Simulation summary

Compound	Space group	Case	Functional	Remark	Result	experimental value
chalcopyrite CuAlS2	I-42d	-	SCAN	-	density 3.52 g/cm³	density = 3.47 g/cm³ (chalcopyrite)
Pt2Cu3	P6_3/mmc	-	r2SCAN	-	magnetic moment 0.00 μB per atom	-
Pb3Bi2Te6	P3_112	-	r2SCAN+rVV10	-	volume 35.3 Å³ per atom	-
NiPS	Pbcn	-	HSE06+D3	-	calculated least direct gap 1.87 eV; density 4.52 g/cm³; energy above competing phases 41 meV/atom	-
MgWMoN4	R3m	(11-20) surface	r2SCAN	-	surface energy 3.56 J/m²	-
Ni3Ti-type ZrPd3	-	-	r2SCAN, intrinsic part, bands filled at 300 K	-	spin Hall conductivity in r2SCAN 60 ħ/e S/cm; spin Hall conductivity in r2SCAN with the spin along its own flow 22 ħ/e S/cm	-
Y5In2O2	Imma	-	r2SCAN with the coupling to phonons	-	Sommerfeld coefficient γ in r2SCAN, with any correction for spin-orbit coupling 12.27 mJ/(mol K²)	-
Os2TaAl	Fm-3m	-	r2SCAN+rVV10	-	bulk modulus 297 GPa	-
rhombohedral Al4C3	-	-	HSE06+D3	-	magnetic moment 0.00 μB per atom	-
Fe2O3	Pnnm	-	r2SCAN+U	-	calculated band gap 2.40 eV	Fe2O3 (α): band gap = 2.2 eV (n-type)
calcium-ferrite-type CaGa2O4	-	carriers: electrons	HSE06	-	electron mass in HSE06, in the lightest direction 0.29 mₑ; electron mass in HSE06, in the heaviest direction 0.37 mₑ; density-of-states mass of the electrons in HSE06 0.32 mₑ; assured density-of-states mass of the electrons in HSE06 0.32 mₑ; complexity factor of the electrons in HSE06 1; assured complexity factor of the electrons in HSE06 1	-
NiO2(3 1 1) slab	Fd-3m	spin-paired calculation	r2SCAN	-	ionization energy 6.74 eV	-
GaSb3O6	P2_1	-	r2SCAN+rVV10	-	bulk modulus 32 GPa	-
CaMo2O4	Pnma	temperature: 300	r2SCAN+U	without scattering by spins	lattice thermal conductivity in its best direction at 300 K by the Boltzmann equation in r2SCAN+U 15.04 W/(m K); mean lattice thermal conductivity with one isotope of each element at 300 K by the Boltzmann equation in r2SCAN+U 10.06 W/(m K); lattice thermal conductivity along a at 300 K by the Boltzmann equation in r2SCAN+U 5.65 W/(m K); lattice thermal conductivity along b at 300 K by the Boltzmann equation in r2SCAN+U 15.04 W/(m K); lattice thermal conductivity along c at 300 K by the Boltzmann equation in r2SCAN+U 8.54 W/(m K)	-
AlB2-type VB2	P6/mmm	spin-orbit: if heavy	anisotropic Eliashberg theory in r2SCAN	-	superconducting temperature by anisotropic Eliashberg theory in r2SCAN, with any correction for spin-orbit coupling 0.4 K	-
Li2Zr2N3	R-3m	-	r2SCAN+rVV10	-	bulk modulus 172 GPa	-
LuBiB15C11N15H26Te3	P1	-	r2SCAN with spin-orbit coupling	-	spin splitting at the valence edge in r2SCAN 0.000 meV; linear coefficient of the valence edge's spin splitting in r2SCAN 0.06 eV Å; share of Rashba's pattern in the valence edge's spins in r2SCAN 50 %; share of the valence edge's spins on one axis in r2SCAN 100 %; overall share of the valence edge's spins on one axis in r2SCAN 53 %	-
CoSe	F-43m	-	r2SCAN, at 300 K with vibrations	-	volume at 300 K with vibrations by r2SCAN 21.19 Å³ per atom	CoSe (P63/mmc): volume = 15.12 Å³/atom (diffraction)
La6Ni6P16S	Cm	(20-1) surface, no spin	r2SCAN	-	surface energy 1.03 J/m²	-
LiMn10As4Te4	P-42m	-	r2SCAN	-	volume 23.7 Å³ per atom	-
MgPdBe4	F-43m	spin-orbit: if heavy	r2SCAN	-	resistivity at 300 K of a square wire 8 nm wide in r2SCAN, with any correction for spin-orbit coupling 90.2 μΩ cm	-
Mn4GaAl5	C2/m	-	r2SCAN	-	largest atomic moment 3.04 μB; magnetisation 0.89 T; size of the spin polarisation at Fermi level 18 %; lead of parallel spins over the best other order 24 meV per magnetic atom	-
Fe3Pt	Fm-3m	-	r2SCAN	-	volume 13.0 Å³ per atom	Fe3Pt (Pm-3m): volume = 12.97 Å³/atom (diffraction)
CaFeN	P4/mmm	temperature: 300	Boltzmann equation in the hybrid HSE06	-	mean width of the phonons, as a share of their frequency, at 300 K by the Boltzmann equation in HSE06 0.76 %; share of the lattice thermal conductivity that is tunnelling between modes at 300 K by the Boltzmann equation in HSE06 0.47 %	-